Crystal; Space group; Case; Functional; Remark; Work function [eV]; measured
Ni2PPd(001); #63; 9.7 Å slab; PBEsol; -; 4.3; -
InRh3(100); #59; 6.8 Å slab; r²SCAN+SOC; -; 4.7; -
CGaV2 MAX phase(10-10); -; 7.5 Å slab; rev-vdW-DF2; -; 4.3; -
FeLiN(100); #31; 7.1 Å slab; LDA; -; 3.5; -
ordered Zr0.5Ti0.5SSe; -; nanosheet; PBEsol; doubtful; 5.5; -
BaPd2Sr2(110); #36; 13.2 Å slab; PBEsol; -; 2.6; -
Fe2NiPt3(110); #123; 5.7 Å slab; HSE06; doubtful: the run may have ended in a false, metastable or unconverged electronic or spin state; 4.7; -
Co4Pd(10-11); #166; 8.8 Å slab; optPBE-vdW; -; 4.8; -
Mn7Nb6(10-11); #166; 12.4 Å slab; r2SCAN; doubtful; 4.1; -
Cu4MgP2; -; thin film exposing the (001) face, thickness: approx. 9 Å, indexing: ordered cell, substitution: Hg for outermost Mg; PBEsol; -; 4.7; -
MoSi4Ti3(110); #36; 11.7 Å slab; TASK; -; 4.5; -
Hf2TaSe6; -; sheet; vdW-DF2; -; 5.2; -
Ge2Pd3Pt(001); #15; 5.7 Å slab; BLYP; -; 4.3; -
Ga2Ni8Sb(001); #12; 5.5 Å slab; PBEsol; -; 4.7; -
Sc4Co2Au; -; (0001) film, about 14 Å thick (on the ordered crystal's own axes), with Zr for the outermost Sc; HSE06; -; 2.7; -
Ta4NbC5; I4/m; (001) surface, 8.9 Å film; PBEsol; -; 3.6; -
rock-salt InSe(001); -; 17.4 Å slab; r²SCAN+SOC; -; 4.3; InSe (R3m): work function = 4.5 eV ((001) face, XPS secondary-electron cutoff)
Ra2AuO3; Immm; (001) surface, 6.7 Å film; r²SCAN+SOC; -; 1.3; -
Ag3Cu(100); #129; 8.5 Å slab; r²SCAN+SOC; -; 4.3; -
MgZr2Ir3; P4/mmm; (101) surface, 12.4 Å film; HSE06; -; 3.5; -
CrIr5(110); #38; 5.7 Å slab; PBEsol; doubtful; 5.1; -
Au3Pd4Sn(100); #139; 4.2 Å slab; PBEsol; -; 5.0; -
Cr2W; -; thin film exposing the (001) face, approx. thickness 13 Å, Mn instead of the outermost Cr; MS1; -; 3.6; -
ZrWSi; -; (001) film, about 8 Å thick (on the ordered crystal's own axes), with Ta for the outermost Zr; PBEsol; -; 4.8; -
CrRaS2; -; thin film exposing the (001) face, thickness: approx. 9 Å, indexing: ordered cell, substitution: Te for outermost S; PBEsol; -; 4.3; -
C3Nb2Zr2(11-20); #166; 8.0 Å slab; r2SCAN; -; 3.2; -
Al6Cu2Ru(0001); #164; 10.2 Å slab; HSE06; -; 4.0; -
ZrTi2Ni9; R-3m; (0001) surface, 12.5 Å film; HSE06; -; 4.9; -
SbTi3(111); #221; 9.5 Å slab; r2SCAN; -; 4.1; -
Fe3Ir; -; thin film exposing the (100) face, film thickness ca. 8 Å, {0001} surface in the underlying hexagonal setting; HSE06; doubtful; 4.8; -
L12 Pd3V(111); -; 4.4 Å slab; r²SCAN+rVV10; -; 4.9; -
Hf3MgN(110); #63; 9.4 Å slab; r2SCAN; -; 3.3; -